First-principles data

Compound, Symmetry, System, experimental value, Functional, Remark, Result
rhombohedral Al2SrB2O7, R32, -, volume 13.84 Å³/atom (diffraction), MACE-MPA-0 (machine-learned potential), -, average volume per atom 14 Å³/atom
cubic Rh6Hf2C, Fm-3m, -, -, DFT (PBEsol), -, intrinsic resistivity at 300 K 19 micro-ohm cm
rhombohedral BiCaO3, R3, -, -, MGGAC, -, calculated minimum direct band gap 2.688 eV
ZrHfSe2Te2, P2/m, -, -, vdW-DF3-opt2, -, average volume per atom 28 Å³/atom
tetragonal PtLaSi, I4_1md, -, -, rev-vdW-DF2, -, DOS within ~0.2 eV of E_F 0.655 states/eV per atom
rhombohedral SnCdBr6, R-3, -, -, SevenNet-l3i5 (machine-learned potential), -, bulk modulus B 18 GPa
tetragonal Zn2MgBeS4, P-42m, "(100) biaxial strain, ε = -0.5%", -, HSE06 hybrid DFT, -, calculated minimum direct band gap 4.131 eV
In3GaAsSb3, R3m, -, -, DFT (PBEsol), -, G_Hill 22.82 GPa; Young's modulus E in the Hill approximation 58.92 GPa; elastic tensor component C11 80.13 GPa; elastic tensor component C12 32.18 GPa; elastic tensor component C13 27.23 GPa; elastic tensor component C33 89.37 GPa
rhombohedral CrZr2N, R-3m, -, -, r²SCAN+rVV10, -, average volume per atom 17 Å³/atom
tetragonal B3As2Sb, I-4m2, external pressure of 5 GPa, -, PBE0, -, calculated minimum direct band gap 2.270 eV
monoclinic NbTaLu4K2O12, Cm, -, -, rev-vdW-DF2, doubtful: it includes the strain energy of another functional's geometry, ΔE_f -3.2 eV per atom
rhombohedral CoKTe2, R3m, same cell size and shape as KCoSe2, -, DFT (PBEsol), -, calculated band gap E_g 0.0 eV